Calculated properties

According to PBEsol, zinc-blende CdO (+1% biaxial strain in the (110) plane) has an atomic volume of 16.4 Å³/atom. In experiments on unstrained CdO (Fm-3m), the volume is 12.95 Å³/atom (diffraction).

At the r2SCAN level, GeSi3C3Sn (Pm) shows a density of states N(E) averaged over approximately EF ± 0.4 eV of 0.065 states/eV per atom.

According to PBE, InB2N2As (Cm) has a ΔHf of -0.12 eV per atom.

According to non-SCC DFTB (tight binding), SiO2 (P6322) (+2.4% biaxial strain in the (0001) plane) has a strain energy of 3.268 meV atom⁻¹ and a mean biaxial stress (tension positive) of 1.464 GPa.

At the optB88-vdW level, Li2TaVO6 (R3) shows an atomic volume of 10.2 Å³/atom.

At the PBEsol level, AgZnAs (F-43m) shows an atomic volume of 19.0 Å³/atom.

At the r2SCAN level, Sr2TiNbO6 (P4/mmm) (-3% biaxial strain in the (001) plane) shows an a-axis lattice constant of 5.447 Å, a unit-cell edge length c of 4.054 Å, a density of 5.687 g cm⁻³, a mean nearest-neighbour distance of 2.099 Å, a minimum distance from O to its nearest neighbors of 1.908 Å and a longest center-to-vertex distance in the O coordination polyhedron of 2.027 Å.

At the PBEsol level, GaB2N2P (P3m1) (at 5 GPa) shows an electron effective mass of 0.40 m₀.

At the PBE+D3(BJ) level, ZrCl4 (P2/c) (+2.4% uniaxial strain along [100]) shows an atomic volume of 27.8 Å³/atom. As measured, unstrained ZrCl4 (P2/c) has a volume of 27.82 Å³/atom (diffraction).

At the revPBE level, LaYAl2O6 (P-3m1) shows a harmonic average of the effective mass of holes over crystal directions of 1.711 m₀.

According to PBEsol, LaIr3GeSi (P-6m2) has a density of states N(E) averaged over approximately EF ± 0.4 eV of 0.289 states/eV per atom.

According to PBE, HfSnS2Se2 (P3m1) has a theoretical energy gap of 0.65 eV.

At the MACE-MPA-0+D3(BJ) (machine-learned potential) level, MgZnNBr (R3m) shows an atomic volume of 14.4 Å³/atom.

At the GFN1-xTB (tight binding) level, WMoS2Se2 (Cm) (+0.75% biaxial strain in the (100) plane) (remark: doubtful: it relaxed to a cell whose proportions differ from the given one's by over 8%) shows an electron effective mass of 0.99 m₀.

At the PBE level, Ga4Al2P3As3 (Pm) (remark: doubtful: it includes the strain energy of another functional's geometry) shows a ΔHf of -0.42 eV per atom.

At the PET-MAD-S 1.6 (machine-learned potential) level, ScNbSi2 (Pmn21) (+2.4% biaxial strain in the (010) plane, other dimensions held) shows a frequency of the lowest Γ-point optical mode (negative values denote imaginary frequencies) of 129.7 cm^-1.

At the MACE-MPA-0 (machine-learned potential) level, CoAg (P4/nmm) shows a compression modulus of 109 GPa.

At the PBE level, Ti4Si3Ge (P2/m) (-1% biaxial strain in the (001) plane) shows a longest center-to-vertex distance in the Ge coordination polyhedron of 3.015 Å and a lattice strain perpendicular to the (001) planes of 0.927 %.

At the PET-OMat-S (machine-learned potential) level, HfZrO4 (Pc) (+0.75% uniaxial strain along [001]) shows an atomic volume of 11.9 Å³/atom.

According to PBEsol, Au2PbPSb (Amm2) (+2.4% uniaxial strain along [010]) has an atomic volume of 25.6 Å³/atom.

According to r2SCAN, VH2 (Fm-3m) (on the lattice of TiH2) (remark: doubtful: the average over energy may be far from the value at the Fermi level itself, and can even change the other way) has a density of states N(E) averaged over approximately EF ± 0.2 eV of 0.386 states/eV per atom.

At the rev-vdW-DF2 level, WMo3S4Se4 (P3m1) (+5.4% shear strain between [11-20] and [1-100]) (remark: doubtful: the gap is so narrow that the bands may be inverted) shows an electron effective mass of 0.65 m₀.

At the PBEsol level, Ge3S2Se (P-3m1) shows a compression modulus of 70 GPa.

At the LDA level, VReSe4 (P-6m2) (on the lattice of WReSe4) shows a density of states N(E) averaged over approximately EF ± 0.2 eV of 0.946 states/eV per atom and a largest single-site spin moment (m_max) of 0.000 Bohr magnetons.